First-principles data

r2SCAN run on monoclinic lanthanum tantalate [P21/c, #14] finished: atomic volume = 14 Å3/atom [measured: volume = 13.58 Å³/atom (diffraction)]
HSE06 run on Mg2H2Se [P-3m1, #164] finished: atomic volume = 14 Å3/atom
r²SCAN+rVV10 run on YBi3O2S4 [P4mm, #99] finished: atomic volume = 21 Å3/atom
r2SCAN run on PdP4S5 [P42/mnm, #136] finished: atomic volume = 25 Å3/atom
HSE06 run on Li3SbS3 [R3m] finished: atomic volume = 20 Å3/atom
HSE06 run on CaB2C2 [I4/mcm, #140] finished: atomic volume = 11 Å3/atom
r²SCAN+rVV10 run on wurtzite silicon carbide finished: atomic volume = 10 Å3/atom [measured: volume = 10.34 Å³/atom (diffraction)]
r²SCAN+rVV10 run on Sr4H4I3Br [P4mm, #99] finished: atomic volume = 25 Å3/atom
PBEsol run on Li2NiGa [F-43m, #216] finished: atomic volume = 12 Å3/atom
rev-vdW-DF2 run on Ca2SbI [I41/amd, #141] finished: atomic volume = 33 Å3/atom
r2SCAN run on Bi(BF4)F2 [P1, #1] finished: atomic volume = 13 Å3/atom
r²SCAN+rVV10 run on rubidium tetrafluoroborate [F-43m, #216] finished: atomic volume = 16 Å3/atom [measured: RbBF4 (Pnma): volume = 15.61 Å³/atom (diffraction)]